{"compound": "cubic Li3Bi", "space_group": "Fm-3m", "system": "-1.2% biaxial strain in the (001) plane", "experiment": "unstrained Li3Bi (cubic, Fm-3m): density 5.03 g/cm³ (X-ray)", "method": "PBEsol", "mass density [g/cm³]": 5.255, "average nearest-neighbor distance [Å]": 2.868, "shortest Li nearest-neighbour distance [Å]": 2.868, "distance from lithium to the furthest atom in its first coordination sphere [Å]": 2.868, "out-of-plane strain normal to (001) [%]": 1.420}
{"compound": "IrPd2NiSi4", "space_group": "Pm", "method": "revPBE", "electronic density of states near the Fermi level (within about 0.2 eV) [states/eV per atom]": 0.229}
{"compound": "Ge2N2O", "space_group": "Cmc21", "system": "biaxial ε_∥ = -2.4%, (100) plane", "method": "PBE", "distance from oxygen to the furthest atom in its first coordination sphere [Å]": 1.793, "out-of-plane strain normal to (100) [%]": 1.026}
{"compound": "Gd6Pd7Ga8Al8", "space_group": "Fm-3m", "method": "PBE+U", "largest local spin magnetic moment μ_spin [μB]": 7.010}
{"compound": "BaSrHf2O6", "space_group": "P4/mmm", "system": "P4/mmm site ordering, fraction of unlike pairs = 33%", "method": "PBEsol", "calculated energy gap [eV]": 3.60}
{"compound": "Co4GeSi3", "space_group": "R3", "system": "biaxial ε_∥ = -3.6%, (10-10) plane", "method": "GFN1-xTB (tight binding)", "cell volume per atom [Å3/atom]": 11.2}
{"compound": "InAu2Sb3", "space_group": "Imm2", "method": "PBE", "mass density [g/cm³]": 8.365, "average nearest-neighbor distance [Å]": 2.743, "unit cell dimension a [Å]": 4.390, "length of lattice vector b [Å]": 9.925, "lattice parameter c [Å]": 7.964, "average distance from the Au site to its 4 nearest neighbors [Å]": 2.752}
{"compound": "Ni5Ga3Pb2", "space_group": "Cmcm", "method": "PBE", "calculated k-mesh bandgap (can be wider than the actual bandgap, values under 0.1 eV given as 0) [eV]": 0.00}
{"compound": "SrSi2", "space_group": "P6/mmm", "method": "PET-OMAD-S (machine-learned potential)", "G_H [GPa]": 15.93, "E_VRH [GPa]": 43.33, "elastic stiffness constant C11 [GPa]": 78.43, "elastic stiffness constant C12 [GPa]": 72.72, "elastic stiffness constant C13 [GPa]": 19.64, "elastic stiffness constant C33 [GPa]": 89.23}
{"compound": "In5S5Cl", "space_group": "P21/m", "system": "+2.25% biaxial strain in the (001) plane, other dimensions held", "method": "PBE", "strain-induced change in total energy [meV per atom]": 5.602, "mean in-plane stress σ_∥ (positive = tensile) [GPa]": 1.547}
{"compound": "Hf3N4", "space_group": "I-43d", "experiment": "Hf3N4 (cubic Th3P4 type, I-43d): band gap 1.8 eV (nearly direct; spectroscopy combined with theory, soft X-ray spectroscopy)", "method": "PBEsol", "calculated energy gap [eV]": 1.76}
{"compound": "YInN2", "space_group": "R-3m", "method": "PBE", "elastic stiffness constant C13 [GPa]": 80.99, "elastic stiffness constant C33 [GPa]": 284.4, "elastic stiffness constant C44 [GPa]": 60.90, "ν (Hill average)": 0.290, "longitudinal sound velocity v_l (polycrystalline) [km/s]": 6.097, "isotropic aggregate V_S [km/s]": 3.315}
{"compound": "CuSO4", "space_group": "F-43m", "experiment": "CuSO4 (Pnma): volume 11.30 Å³/atom (diffraction)", "method": "PBE", "cell volume per atom [Å3/atom]": 20.5}
{"compound": "Ba2HfZrSe6", "space_group": "P-3m1", "method": "PBEsol", "unit cell dimension a [Å]": 7.084, "lattice parameter c [Å]": 6.275, "mass density [g/cm³]": 6.199, "average nearest-neighbor distance [Å]": 2.829}
{"compound": "Rb4PtPdF12", "space_group": "R-3m", "system": "at 1.5 GPa", "method": "PBE", "remark": "doubtful", "electron band mass [mₑ]": 4.24}
{"compound": "Al2CS", "space_group": "R3m", "system": "biaxial ε_∥ = -1.2%, (0001) plane", "method": "PBE", "remark": "doubtful", "hole eff. mass (directional harmonic avg.) [mₑ]": 0.495}
{"compound": "α-SnO", "space_group": "P4/nmm", "system": "uniaxial [001] strain of +0.8%", "experiment": "unstrained SnO (P4/nmm): volume 17.46 Å³/atom (diffraction)", "method": "PBE+D3(BJ)", "cell volume per atom [Å3/atom]": 17.6}
{"compound": "K3TaO8", "space_group": "I-42m", "system": "biaxial ε_∥ = +0.8%, (001) plane", "method": "PET-OMAD-S (machine-learned potential)", "cell volume per atom [Å3/atom]": 15.1}
{"compound": "SrBiO2I", "space_group": "Cmcm", "system": "biaxially strained by +1% in the (010) plane, cell otherwise fixed", "method": "PBEsol", "strain-induced change in total energy [meV per atom]": 1.648, "mean in-plane stress σ_∥ (positive = tensile) [GPa]": 1.328}
{"compound": "CoAuNi2Si4", "space_group": "Pm", "system": "biaxial ε_∥ = -2%, (001) plane", "method": "PET-OMAD-S (machine-learned potential)", "cell volume per atom [Å3/atom]": 12.6}
{"compound": "KLiTa2O6", "space_group": "R3", "method": "MACE-MPA-0 (machine-learned potential)", "cell volume per atom [Å3/atom]": 12.9}
{"compound": "Sr3NBi", "space_group": "Pm-3m", "method": "PET-OMAD-S (machine-learned potential)", "cell volume per atom [Å3/atom]": 27.6}
{"compound": "K14Co2O9", "space_group": "P-3", "method": "r²SCAN", "total magnetic moment per atom [μB/atom]": 0.24}
{"compound": "YZn2Si2", "space_group": "P-3m1", "method": "PET-OMat-S (machine-learned potential)", "elastic stiffness constant C11 [GPa]": 137.0, "elastic stiffness constant C12 [GPa]": 40.85, "elastic stiffness constant C13 [GPa]": 54.35, "elastic stiffness constant C33 [GPa]": 113.3, "elastic stiffness constant C44 [GPa]": -13.57}